HSE06 run on Cd4ZnSe2S3 (space group P1) finished: V/N = 25.6 A^3/atom
Stillinger-Weber (force field) run on CdHgZn8Se6Te4 (space group C2) finished: V/N = 26.0 A^3/atom
HSE06 run on FrHPo (space group Amm2) finished: V/N = 39.2 A^3/atom
SevenNet-0 (machine-learned potential) run on V5IrGa2 (space group I4/mmm) (remark: doubtful: it relaxed to a cell whose proportions differ from the given one's by over 8%) finished: V/N = 13.9 A^3/atom
r2SCAN run on Cs2SnPbSe6 (space group P1) finished: V/N = 36.8 A^3/atom
rev-vdW-DF2 run on Sb4SeSTe4 (space group Pm) finished: V/N = 30.8 A^3/atom
SevenNet-l3i5 (machine-learned potential) run on Cd6ZnHgS6Te2 (space group P1) finished: V/N = 27.9 A^3/atom
SevenNet-l3i5+D3(BJ) (machine-learned potential) run on InGeS3 (space group P-31m) finished: V/N = 22.3 A^3/atom
MACE-MPA-0 (machine-learned potential) run on half-Heusler ScNiBi finished: V/N = 20.5 A^3/atom
PET-MAD-S 1.6 (machine-learned potential) run on 4H-germanium finished: V/N = 23.0 A^3/atom [lab value: Ge (Fd-3m): volume 22.63 Å³/atom (diffraction)]
PBEsol run on Pd7AuAl8 (space group Cm) finished: V/N = 15.3 A^3/atom
PBEsol run on CeCo2B2C (space group I4/mmm) finished: V/N = 10.7 A^3/atom
HSE06 run on Sr2Pd3ZnAlGa3 (space group Cm) finished: V/N = 20.4 A^3/atom
PBEsol run on In3GaAl4Sb3As5 (space group Pm) finished: V/N = 27.1 A^3/atom
PBEsol run on Ca2RuIrSn4 (space group Pm) finished: V/N = 21.8 A^3/atom
PBEsol run on MnNb5Ge2 (space group P-4m2) finished: V/N = 15.7 A^3/atom
BEEF-vdW run on HfNbSe3Te (space group Pm) finished: V/N = 26.3 A^3/atom
r²SCAN+D3(BJ)-ATM run on Y3ScAl4 (space group P4/mmm) finished: V/N = 22.0 A^3/atom
WC run on Tl2ZrCl4Br2 (space group C2/m) finished: V/N = 29.1 A^3/atom
r²SCAN+D3(BJ)-ATM run on hcp ruthenium (space group P63/mmc) finished: V/N = 13.4 A^3/atom [lab value: volume 13.55 Å³/atom (diffraction)]
PBEsol run on CaCu2O2 (space group I41/amd) finished: V/N = 12.9 A^3/atom
PBEsol run on Ba2IrO3 (space group Immm) finished: V/N = 16.9 A^3/atom
SevenNet-l3i5 (machine-learned potential) run on WFe2Ni (space group I-4m2) finished: V/N = 12.1 A^3/atom
PET-OMat-S (machine-learned potential) run on Zr6CoIn2 (space group P-62m) finished: V/N = 21.6 A^3/atom
PBEsol run on LaRh6In5 (space group Cmmm) finished: V/N = 17.1 A^3/atom
PBEsol run on copper aluminate spinel finished: V/N = 9.4 A^3/atom [lab value: volume 9.33 Å³/atom (diffraction)]
SevenNet-l3i5 (machine-learned potential) run on HfO2 (space group P42/nmc) finished: V/N = 11.3 A^3/atom [lab value: HfO2 (P21/c): volume 11.53 Å³/atom (diffraction)]
r²SCAN+D3(BJ)-ATM run on YCuS2 (space group P212121) finished: V/N = 19.8 A^3/atom [lab value: YCuS2 (Pnma): volume 21.06 Å³/atom (diffraction)]
r2SCAN run on Cs3RbAg2PAs (space group Pm) finished: V/N = 35.2 A^3/atom
PET-OMAD-S (machine-learned potential) run on Pd4Pt4Zn3 (space group Cm) finished: V/N = 14.3 A^3/atom
r2SCAN run on LaIr2GeSi (space group I4mm) finished: V/N = 18.2 A^3/atom
r²SCAN+D3(BJ)-ATM run on HfPt2S6 (space group R-3) finished: V/N = 20.7 A^3/atom